| Formula | Space group | Case | Theory | Remark | Result | experiment |
|---|---|---|---|---|---|---|
| β-rhenium dioxide | - | - | r2SCAN | - | maximum spin polarization of the current over all directions 0.0 %; largest altermagnetic band splitting 0.00 eV; average AM spin splitting 0.000 eV | - |
| YTiCl7 | R3 | - | r²SCAN+D4 | - | E_f -2.15 eV/atom | - |
| K2Pt | Fm-3m | - | HSE06 | - | theoretical bandgap 2.27 eV | - |
| platinum tetrabromide | I41/a | - | r²SCAN+rVV10 | - | magnetic moment per atom 0.00 μ_B/atom | - |
| Ti5Ga4 | P63/mcm | - | r2SCAN | the magnetic order is undecided | site magnetic moment (max.) 0.65 μB; magnetization 0.20 T; unsigned degree of spin polarisation at EF 0.0 %; min(E_non-FM) − EFM 0.0 meV per magnetic atom | - |
| Sr2BiVO6 | Cmc21 | - | r2SCAN | - | mean atomic volume 16.5 Å³/atom | - |
| Tb2Ir3Cu | R-3m | - | r2SCAN | 4f moments left out | magnetic moment per atom 0.00 μ_B/atom | - |
| GePN3 | C2/c | - | r²SCAN+rVV10 | - | theoretical direct band gap 2.88 eV | - |
| lanthanum oxytelluride | I4/mmm | - | HSE06 | - | mean atomic volume 22.3 Å³/atom | volume = 22.13 Å³/atom (diffraction) |
| Tl4MnBr6 | Im-3m | - | r²SCAN+U+rVV10 | - | mass density 5.63 g/cc; energy relative to the most stable decomposition products 84 meV atom⁻¹ | - |
| Ni2VAl | Fm-3m | - | r2SCAN | - | E_f -0.40 eV/atom | - |
| Mn2Fe3VO8 | C2/m | element: Mn | PBEsol+U+V (U and V by linear response) | - | largest magnetic moment on any atom calculated with PBEsol+U+V 4.14 μB | - |
| BaCd2P2 | P-3m1 | - | the RPA on formation and cohesion (on PBEsol's orbitals) | - | compound formation energy from RPA total energies -0.70 eV/atom; E_coh (RPA) 2.77 eV/atom | - |
| beta-gallia | C2/m | - | HSE06 | - | theoretical direct band gap 4.26 eV | smallest direct gap = 4.9 eV (β, ARPES) |
| KLaTc2O6 | R-3 | - | r²SCAN+rVV10 | - | E_f -2.37 eV/atom | - |
| RbBiSe2 | R-3m | - | PBE | - | E_f -0.79 eV/atom | - |
| Li2PtPb | Fm-3m | - | r2SCAN | - | mean atomic volume 15.9 Å³/atom | - |
| barium triselenide | P-421m | - | diffusion Monte Carlo on cohesion (with LDA's fixed nodes, against r²SCAN+rVV10) | - | DMC correction to E_coh -0.21 eV/atom | - |
| LaMg4Si3 | P4/mmm | - | r2SCAN | - | magnetic moment per atom 0.00 μ_B/atom | - |
| GdPt2In | P63/mmc | - | r2SCAN | the magnetic order is undecided | magnetic moment per atom 1.80 μ_B/atom | - |
| Ir4ZnB3 | Amm2 | - | PBE | - | magnetic moment per atom 0.00 μ_B/atom | - |
| WRuB2 | Pmc21 | - | r2SCAN | - | theoretical bandgap 0.00 eV | - |
| RbBe3H7 | C2 | - | r2SCAN | - | magnetic moment per atom 0.00 μ_B/atom | - |
| Al5C3N | P63/mmc | - | r2SCAN | - | E_f -0.49 eV/atom | - |